Simulation summary

- 1T-ZrTe2 (P-3m1), +1% uniaxial strain along [11-20]: r2SCAN+D3(BJ) (remark: without LO-TO splitting) highest phonon wavenumber at q = 0 (without LO–TO splitting) 216 cm-1
- Sr2AgIn3 (Cm): PBEsol (remark: without LO-TO splitting) highest phonon wavenumber at q = 0 (without LO–TO splitting) 146 cm-1
- orthorhombic Hg3ZnS4 (Amm2), at 2 GPa: r2SCAN (remark: without LO-TO splitting) highest phonon wavenumber at q = 0 (without LO–TO splitting) 317 cm-1
- tetragonal SrHgIn2Ge (I4mm): HSE06 (remark: without LO-TO splitting) highest phonon wavenumber at q = 0 (without LO–TO splitting) 184 cm-1
- alpha-MoO3 (Pnma): r2SCAN+rVV10 (remark: without LO-TO splitting) highest phonon wavenumber at q = 0 (without LO–TO splitting) 1059 cm-1 [experiment: highest zone-centre phonon 995 cm⁻¹ (α, orthorhombic, powder, Raman-active modes only, Raman scattering)]
- tetragonal AgNi2Co3 (P4/mmm): MACE-MPA-0 (machine-learned potential) (remark: without LO-TO splitting) highest phonon wavenumber at q = 0 (without LO–TO splitting) 232 cm-1
- monoclinic Ti4MoWC4 (Pm), +1.5% biaxial strain in the (001) plane: r2SCAN (remark: without LO-TO splitting) highest phonon wavenumber at q = 0 (without LO–TO splitting) 690 cm-1
- tetragonal ZrGeO4 (I-4m2): rigid-ion Morse (force field) (remark: doubtful: it relaxed to a cell whose proportions differ from the given one's by over 8%; without LO-TO splitting) highest phonon wavenumber at q = 0 (without LO–TO splitting) 981 cm-1 [experiment: ZrGeO4 (I41/a): highest zone-centre phonon 802 cm⁻¹ (powder, Raman spectroscopy)]
- PbGe7 (Pmm2): PBEsol (remark: without LO-TO splitting) highest phonon wavenumber at q = 0 (without LO–TO splitting) 274 cm-1
- tetragonal Cu2CrS4 (P-42m), +1% biaxial strain in the (001) plane: r2SCAN+rVV10 (remark: without LO-TO splitting) highest phonon wavenumber at q = 0 (without LO–TO splitting) 478 cm-1
- CsLi2F3 (Immm): PBEsol (remark: without LO-TO splitting) highest phonon wavenumber at q = 0 (without LO–TO splitting) 427 cm-1
- trigonal GeSn2S5Se (P3m1): rVV10 (remark: without LO-TO splitting) highest phonon wavenumber at q = 0 (without LO–TO splitting) 337 cm-1
- CaMg5As4 (P-3m1), -1.5% biaxial strain in the (10-10) plane: HSE06 (remark: without LO-TO splitting) highest phonon wavenumber at q = 0 (without LO–TO splitting) 295 cm-1
- WMo3Ru4 (P-6m2): MACE-MPA-0 (machine-learned potential) (remark: without LO-TO splitting) highest phonon wavenumber at q = 0 (without LO–TO splitting) 167 cm-1
- KAlO2 (Pna21): PBEsol (remark: without LO-TO splitting) highest phonon wavenumber at q = 0 (without LO–TO splitting) 888 cm-1
- trigonal Al2In3Ga3N8 (P3m1): PBEsol (remark: without LO-TO splitting) highest phonon wavenumber at q = 0 (without LO–TO splitting) 789 cm-1
- tetragonal EuY2O4I (P4/mmm): PBEsol (remark: without LO-TO splitting) highest phonon wavenumber at q = 0 (without LO–TO splitting) 525 cm-1
- triclinic As3P (P-1): LDA (remark: without LO-TO splitting) highest phonon wavenumber at q = 0 (without LO–TO splitting) 327 cm-1
- tetragonal LiNaMoSe4 (I-4): r2SCAN (remark: without LO-TO splitting) highest phonon wavenumber at q = 0 (without LO–TO splitting) 350 cm-1
- rhombohedral CdHg3ZnS5 (R3m), at 0.5 GPa: r2SCAN (remark: without LO-TO splitting) highest phonon wavenumber at q = 0 (without LO–TO splitting) 325 cm-1
- B1 InP: PET-OMat-S (machine-learned potential) (remark: without LO-TO splitting) highest phonon wavenumber at q = 0 (without LO–TO splitting) 132 cm-1 [experiment: InP (zinc blende (B3), F-43m): highest zone-centre phonon 306.9 cm⁻¹ (confocal micro-Raman)]
- Ba2ZnSi (Amm2): PBEsol (remark: without LO-TO splitting) highest phonon wavenumber at q = 0 (without LO–TO splitting) 247 cm-1
- tetragonal AuSbO4 (I-4): r2SCAN (remark: without LO-TO splitting) highest phonon wavenumber at q = 0 (without LO–TO splitting) 746 cm-1
- monoclinic AlSeF (C2/m): rVV10 (remark: without LO-TO splitting) highest phonon wavenumber at q = 0 (without LO–TO splitting) 682 cm-1
- rhombohedral Al2BiSe (R-3m): r2SCAN (remark: without LO-TO splitting) highest phonon wavenumber at q = 0 (without LO–TO splitting) 250 cm-1
- KAlSeTe (I212121): PET-MAD-S 1.6 (machine-learned potential) (remark: without LO-TO splitting) highest phonon wavenumber at q = 0 (without LO–TO splitting) 367 cm-1
- hexagonal Ta4AuC2S (P-6m2): PBEsol (remark: without LO-TO splitting) highest phonon wavenumber at q = 0 (without LO–TO splitting) 688 cm-1
- orthorhombic HfTiPd2W2 (Imm2): HSE06 (remark: without LO-TO splitting) highest phonon wavenumber at q = 0 (without LO–TO splitting) 296 cm-1
- rhombohedral Mg2Cd3S3Se2 (R3m), -1.5% biaxial strain in the (0001) plane: HSE06 (remark: without LO-TO splitting) highest phonon wavenumber at q = 0 (without LO–TO splitting) 369 cm-1
- monoclinic LaHf2Cu3In6 (C2/m): MACE-MPA-0 (machine-learned potential) (remark: without LO-TO splitting) highest phonon wavenumber at q = 0 (without LO–TO splitting) 200 cm-1
- trigonal In2Te (P-3m1): PBEsol (remark: without LO-TO splitting) highest phonon wavenumber at q = 0 (without LO–TO splitting) 116 cm-1
- monoclinic Ru5Ge (P2/m), +1% uniaxial strain along [010]: PBEsol (remark: doubtful: it relaxed to a cell whose proportions differ from the given one's by over 8%; without LO-TO splitting) highest phonon wavenumber at q = 0 (without LO–TO splitting) 246 cm-1